DFT results

1. magnesium mercury tin sulfide (Mg18Hg17SnS36) (No. 5): r²SCANh volume 24 Å³ per atom
2. hafnium monochloride (HfCl) (No. 166): r²SCAN+rVV10 calculated band gap 0.0 eV
3. Er5P4Se (No. 166): r²SCAN (remark: 4f levels left out) calculated band gap 0.0 eV
4. silver chromium disulfide (AgCrS2) (No. 160): r²SCAN volume 18 Å³ per atom [expt.: volume 18.11 Å³/atom (diffraction)]
5. TiNbSbO6 (No. 1): HSE calculated least direct gap 3.56 eV, calculated band gap with spin-orbit coupling 3.31 eV
6. U2CoGe2 (C2/m), (20-1) surface: r²SCAN adsorption energy of H by r2SCAN -0.609 eV, adsorption energy of CO by r2SCAN -1.31 eV, adsorption energy of H less that of CO by r2SCAN 0.70 eV
7. intermetallic HfNiIr2 (No. 123): r²SCAN shear modulus 139 GPa, Young's modulus 355 GPa
8. In2GeSe4 (No. 12): HSE06 with spin-orbit coupling where it matters, at 300 K density-of-states mass of the holes in HSE06 0.82 mₑ
9. BaPt(AsO4)2 (No. 12): evGW0 calculated band gap 4.2 eV
10. SrInAs (P4/nmm): r²SCAN net moment 0.0 μB per atom
11. Ba2CaCu2HgO6 (P4/mmm): r²SCAN shear modulus 34 GPa, Young's modulus 90 GPa
12. antiperovskite Ca3BiN (No. 221): r²SCAN bulk modulus 59 GPa